First-principles data

r²SCAN run on ordered MgSe₀.₇₅S₀.₂₅ (Pm-3m, no. 221) finished: ω_max = 349 cm^-1, maximum longitudinal phonon frequency at the Gamma point = 338 cm^-1, ⟨ωph⟩ = 178 cm^-1, equivalent Debye temperature for the first phonon frequency moment = 342 K, largest phonon DOS gap = 0 cm^-1, ZPE = 33.1 meV atom⁻¹
r²SCAN+U run on CaMnSe₂O₈ (I-4m2, no. 119) finished: ω_max = 959 cm^-1, maximum longitudinal phonon frequency at the Gamma point = 958 cm^-1, ⟨ωph⟩ = 381 cm^-1, equivalent Debye temperature for the first phonon frequency moment = 730 K, largest phonon DOS gap = 331 cm^-1, ZPE = 70.8 meV atom⁻¹
r²SCAN+rVV10 run on LuSBr (Pmmn, no. 59) finished: ω_max = 350 cm^-1, maximum longitudinal phonon frequency at the Gamma point = 348 cm^-1, ⟨ωph⟩ = 155 cm^-1, equivalent Debye temperature for the first phonon frequency moment = 297 K, largest phonon DOS gap = 6 cm^-1, ZPE = 28.8 meV atom⁻¹
r²SCAN+U run on cobalt orthoborate (Co₃(BO₃)₂) (P2₁2₁2, no. 18) finished: ω_max = 1376 cm^-1, maximum longitudinal phonon frequency at the Gamma point = 1369 cm^-1, ⟨ωph⟩ = 489 cm^-1, equivalent Debye temperature for the first phonon frequency moment = 938 K, largest phonon DOS gap = 238 cm^-1, ZPE = 91.0 meV atom⁻¹
r²SCAN+rVV10 run on MnZn₃Te₄ (P-43m, no. 215) finished: ω_max = 213 cm^-1, maximum longitudinal phonon frequency at the Gamma point = 212 cm^-1, ⟨ωph⟩ = 128 cm^-1, equivalent Debye temperature for the first phonon frequency moment = 245 K, largest phonon DOS gap = 23 cm^-1, ZPE = 23.8 meV atom⁻¹
r²SCAN run on Ga₂Sr₃N₄ (C2/c, no. 15) finished: ω_max = 650 cm^-1, maximum longitudinal phonon frequency at the Gamma point = 650 cm^-1, ⟨ωph⟩ = 283 cm^-1, equivalent Debye temperature for the first phonon frequency moment = 544 K, largest phonon DOS gap = 12 cm^-1, ZPE = 52.7 meV atom⁻¹
r²SCAN run on alpha-molybdenum monoboride finished: ω_max = 699 cm^-1, ⟨ωph⟩ = 393 cm^-1, equivalent Debye temperature for the first phonon frequency moment = 755 K, largest phonon DOS gap = 173 cm^-1, ZPE = 73.2 meV atom⁻¹, constant-volume specific heat (Cv, 298 K) = 0.342 J/g·K; vs lab value: MoB (phase not stated): Debye temperature 553 K (calorimetric, low-temperature specific heat)
r²SCAN+rVV10 run on ZrGeTe₄ (Cmc2₁, no. 36) finished: ω_max = 240 cm^-1, maximum longitudinal phonon frequency at the Gamma point = 240 cm^-1, ⟨ωph⟩ = 125 cm^-1, equivalent Debye temperature for the first phonon frequency moment = 239 K, largest phonon DOS gap = 40 cm^-1, ZPE = 23.2 meV atom⁻¹
r²SCAN run on SmZn3P3 (P63/mmc) (remark: has imaginary modes; may be too low, without LO-TO splitting) finished: ω_max = 373 cm^-1
r²SCAN run on Ba2Ta6O15(SeO3)2 (C2/m) finished: ω_max = 1014 cm^-1, maximum longitudinal phonon frequency at the Gamma point = 1013 cm^-1, ⟨ωph⟩ = 353 cm^-1, equivalent Debye temperature for the first phonon frequency moment = 677 K, largest phonon DOS gap = 14 cm^-1, ZPE = 65.7 meV atom⁻¹
r²SCAN+rVV10 run on LiBH₄·H₂O (P2₁/c, no. 14) finished: ω_max = 3623 cm^-1, maximum longitudinal phonon frequency at the Gamma point = 3623 cm^-1, ⟨ωph⟩ = 1089 cm^-1, equivalent Debye temperature for the first phonon frequency moment = 2089 K, largest phonon DOS gap = 1079 cm^-1, ZPE = 202.6 meV atom⁻¹
r²SCAN+U run on MoSr₂O₄ (Pbca, no. 61) (remark: has imaginary modes) finished: ω_max = 811 cm^-1
r²SCAN run on IrGe₄ (P3₁21, no. 152) finished: ω_max = 270 cm^-1, ⟨ωph⟩ = 160 cm^-1, equivalent Debye temperature for the first phonon frequency moment = 306 K, largest phonon DOS gap = 0 cm^-1, ZPE = 29.7 meV atom⁻¹, constant-volume specific heat (Cv, 298 K) = 0.245 J/g·K; vs lab value: Debye temperature 362 K (single crystal, calorimetric, low-temperature specific heat)
r²SCAN+rVV10 run on pyrite-type magnesium ditelluride finished: ω_max = 255 cm^-1, maximum longitudinal phonon frequency at the Gamma point = 255 cm^-1, ⟨ωph⟩ = 134 cm^-1, equivalent Debye temperature for the first phonon frequency moment = 258 K, largest phonon DOS gap = 76 cm^-1, ZPE = 25.0 meV atom⁻¹
r²SCAN+U run on VCaP₂O₇ (P-1, no. 2) finished: ω_max = 1231 cm^-1, maximum longitudinal phonon frequency at the Gamma point = 1231 cm^-1, ⟨ωph⟩ = 491 cm^-1, equivalent Debye temperature for the first phonon frequency moment = 942 K, largest phonon DOS gap = 181 cm^-1, ZPE = 91.3 meV atom⁻¹
r²SCAN run on BiAgF₄ (P4/mmm, no. 123) finished: ω_max = 422 cm^-1, ⟨ωph⟩ = 181 cm^-1, equivalent Debye temperature for the first phonon frequency moment = 348 K, largest phonon DOS gap = 0 cm^-1, ZPE = 33.7 meV atom⁻¹, constant-volume specific heat (Cv, 298 K) = 0.352 J/g·K
r²SCAN+U+rVV10 run on CoKCs₂Cl₆ (Immm, no. 71) finished: ω_max = 313 cm^-1, maximum longitudinal phonon frequency at the Gamma point = 313 cm^-1, ⟨ωph⟩ = 129 cm^-1, equivalent Debye temperature for the first phonon frequency moment = 247 K, largest phonon DOS gap = 23 cm^-1, ZPE = 24.0 meV atom⁻¹
r²SCAN run on β-gallium oxyhydroxide finished: ω_max = 2968 cm^-1, maximum longitudinal phonon frequency at the Gamma point = 2968 cm^-1, ⟨ωph⟩ = 721 cm^-1, equivalent Debye temperature for the first phonon frequency moment = 1383 K, largest phonon DOS gap = 1406 cm^-1, ZPE = 134.1 meV atom⁻¹
r²SCAN run on InGaO2 (R-3m) (remark: may be too low, without LO-TO splitting) finished: ω_max = 656 cm^-1
r²SCAN run on Bi₃O₅ (C2/m, no. 12) (remark: has imaginary modes; may be too low, without LO-TO splitting) finished: ω_max = 552 cm^-1
r²SCAN run on PdCa₆O₈ (Fm-3m, no. 225) finished: ω_max = 576 cm^-1, maximum longitudinal phonon frequency at the Gamma point = 576 cm^-1, ⟨ωph⟩ = 318 cm^-1, equivalent Debye temperature for the first phonon frequency moment = 610 K, largest phonon DOS gap = 0 cm^-1, ZPE = 59.1 meV atom⁻¹
r²SCAN run on BeSiAsP (I2₁2₁2₁, no. 24) finished: ω_max = 584 cm^-1, maximum longitudinal phonon frequency at the Gamma point = 580 cm^-1, ⟨ωph⟩ = 341 cm^-1, equivalent Debye temperature for the first phonon frequency moment = 654 K, largest phonon DOS gap = 74 cm^-1, ZPE = 63.4 meV atom⁻¹
r²SCAN+U run on Ni₂MgO₃ (Immm, no. 71) finished: ω_max = 618 cm^-1, maximum longitudinal phonon frequency at the Gamma point = 618 cm^-1, ⟨ωph⟩ = 351 cm^-1, equivalent Debye temperature for the first phonon frequency moment = 673 K, largest phonon DOS gap = 0 cm^-1, ZPE = 65.3 meV atom⁻¹
r²SCAN run on Ti5Ge4 (Pnma) finished: ω_max = 352 cm^-1, ⟨ωph⟩ = 212 cm^-1, equivalent Debye temperature for the first phonon frequency moment = 406 K, largest phonon DOS gap = 0 cm^-1, ZPE = 39.4 meV atom⁻¹, constant-volume specific heat (Cv, 298 K) = 0.386 J/g·K
r²SCAN run on Hf₃Ba₄O₁₀ (I4/mmm, no. 139) finished: ω_max = 805 cm^-1, ⟨ωph⟩ = 269 cm^-1, equivalent Debye temperature for the first phonon frequency moment = 517 K, largest phonon DOS gap = 27 cm^-1, ZPE = 50.1 meV atom⁻¹, constant-volume specific heat (Cv, 298 K) = 0.287 J/g·K
r²SCAN run on Ba₄OF₆ (P4₂/nmc, no. 137) finished: ω_max = 401 cm^-1, maximum longitudinal phonon frequency at the Gamma point = 401 cm^-1, ⟨ωph⟩ = 180 cm^-1, equivalent Debye temperature for the first phonon frequency moment = 345 K, largest phonon DOS gap = 44 cm^-1, ZPE = 33.4 meV atom⁻¹
r²SCAN+rVV10 run on Ag₂GeTe₂Se (Cmc2₁, no. 36) (remark: may be too low, without LO-TO splitting) finished: ω_max = 252 cm^-1
r²SCAN run on ordered Ge₀.₇₅Si₀.₂₅ (P-4m2, no. 115) finished: ω_max = 404 cm^-1, ⟨ωph⟩ = 227 cm^-1, equivalent Debye temperature for the first phonon frequency moment = 435 K, largest phonon DOS gap = 66 cm^-1, ZPE = 42.2 meV atom⁻¹, constant-volume specific heat (Cv, 298 K) = 0.361 J/g·K
r²SCAN run on NaYO2 (C2/c) finished: ω_max = 601 cm^-1, maximum longitudinal phonon frequency at the Gamma point = 601 cm^-1, ⟨ωph⟩ = 287 cm^-1, equivalent Debye temperature for the first phonon frequency moment = 550 K, largest phonon DOS gap = 0 cm^-1, ZPE = 53.3 meV atom⁻¹
r²SCAN+rVV10 run on In2SiTe (I-42d) finished: ω_max = 367 cm^-1, maximum longitudinal phonon frequency at the Gamma point = 367 cm^-1, ⟨ωph⟩ = 154 cm^-1, equivalent Debye temperature for the first phonon frequency moment = 295 K, largest phonon DOS gap = 132 cm^-1, ZPE = 28.6 meV atom⁻¹
r²SCAN run on Bi2CuIrO8 (Cmmm) (remark: may be too low, without LO-TO splitting) finished: ω_max = 688 cm^-1
r²SCAN run on Sb2O5 (C2/c) finished: ω_max = 907 cm^-1, maximum longitudinal phonon frequency at the Gamma point = 907 cm^-1, ⟨ωph⟩ = 405 cm^-1, equivalent Debye temperature for the first phonon frequency moment = 778 K, largest phonon DOS gap = 51 cm^-1, ZPE = 75.4 meV atom⁻¹